Calculated properties

Formula  Space group  System  Functional  Remark  Volume per atom [Å³/atom]  measured
iron monoaluminide  No. 221  [110] axis strained uniaxially by -2%  DFT (PBEsol)  -  11.4  unstrained FeAl (Pm-3m): volume 12.32 Å³/atom (diffraction)
Ir3O8Sn  No. 71  -  DFT (PBEsol)  -  10.9  -
CuPt5  No. 123  -  SevenNet-l3i5 (machine-learned potential)  -  15.0  -
NiPt2Ta3  No. 11  -  DFT (r2SCAN)  -  16.2  -
HfNbSe6Sr2  No. 123  -  DFT (PBEsol)  -  26.3  -
In3GaAsSb3  Pm  -  DFT (r2SCAN)  -  31.8  -
Al4CoLa  No. 63  -  SG4  -  18.0  Al4CoLa (Pmma): volume 18.40 Å³/atom (diffraction)
IrRe3  No. 221  -  DFT-LDA  -  14.2  -
MgBi2O6  P42/mnm  -1.5% uniaxial strain along [110]  DFT (PBEsol)  -  12.7  -
CeFTe  No. 194  -  DFT (r2SCAN)  -  23.4  -
ordered Hf0.25Zr0.75O2  No. 121  under biaxial strain of +0.75% in the (100) plane  PET-OMat-S (machine-learned potential)  -  11.6  -
CuNi4Pt3  No. 139  external pressure of 15 GPa  DFT (r2SCAN)  doubtful  11.9  -
elemental phosphorus  No. 166  external pressure of 2 GPa  SCAN+rVV10  -  22.6  P (Cmce) at ambient pressure: volume 19.03 Å³/atom (293 K, diffraction)
Co2NiSi5Ti  No. 156  [11-20] axis strained uniaxially by +1.6%  GFN1-xTB (tight binding)  -  14.1  -
CH3F2NOS  No. 2  external pressure of 0.5 GPa  r²SCAN+D3(BJ)  -  10.6  -
Nb3Ta4  No. 191  -  DFT (r2SCAN)  -  18.4  -